At the rev-vdW-DF2 level, MnOF [Pnma] shows a density of states within about 0.4 eV of the Fermi level of 0.213 states/eV per atom, a spin polarisation near the Fermi level of 98.91 % and a largest spin moment on one atom of 3.701 μB.
According to PBE, cubic V₄Mn₃PbO₁₂ [Im3̄, cubic] has a density of states within about 0.4 eV of the Fermi level of 0.420 states/eV per atom, a spin polarisation near the Fermi level of 85.30 % and a largest spin moment on one atom of 3.923 μB.
At the rev-vdW-DF2 level, hexagonal TaMo₃S₈ [P6̄m2, hexagonal] (remark: doubtful) shows a density of states within about 0.4 eV of the Fermi level of 0.172 states/eV per atom.
In experiments on Sn6Mn6Mg (P6/mmm), the ordered moment is 2.32 μB (powder, for Mn, 2 K, neutron diffraction). At the PBEsol level, hexagonal Sn₆Mn₆Mg [P6/mmm, hexagonal] shows a density of states within about 0.4 eV of the Fermi level of 0.610 states/eV per atom, a spin polarisation near the Fermi level of -29.24 % and a largest spin moment on one atom of 2.291 μB.
According to PBEsol, orthorhombic Ru₂Si [Pnma, orthorhombic] (under biaxial strain of +2% in the (100) plane, other dimensions fixed) has a density of states within about 0.4 eV of the Fermi level of 0.829 states/eV per atom, an energy relative to the unstrained cell of 21.02 meV/atom and a mean in-plane stress, positive in tension of 12.33 GPa.
According to LDA, Hf2WMoSi8 [Cmm2] has a density of states within about 0.4 eV of the Fermi level of 0.373 states/eV per atom.
At the PBE level, hexagonal AgZr₅Sb₃ [P6₃/mcm, hexagonal] (under uniaxial strain of -0.8% in the [112̄0] direction) shows a density of states within about 0.4 eV of the Fermi level of 0.656 states/eV per atom, an energy relative to the unstrained cell of 0.787 meV/atom and a uniaxial stress, positive in tension of -1.425 GPa.
At the PBE level, hexagonal SnTa₃Te₆ [P6₃/mcm, hexagonal] (remark: doubtful) shows a density of states within about 0.4 eV of the Fermi level of 0.378 states/eV per atom.
According to PBEsol, trigonal Nb₄TaZrN₆ [P3m1, trigonal] has a density of states within about 0.4 eV of the Fermi level of 0.247 states/eV per atom.
At the PBE level, rhombohedral GaIn₆Sb₇ [R3m, rhombohedral] (biaxially strained by -0.8% in the (0001) plane) (remark: doubtful) shows a density of states within about 0.4 eV of the Fermi level of 0.055 states/eV per atom.
According to PBE+D3(BJ), monoclinic MoSeTe [Pm, monoclinic] has a density of states within about 0.4 eV of the Fermi level of 0.366 states/eV per atom.
According to PBE, trigonal TaZrHfN₃ [P3m1, trigonal] (pressure: 20 GPa) has a density of states within about 0.4 eV of the Fermi level of 0.343 states/eV per atom.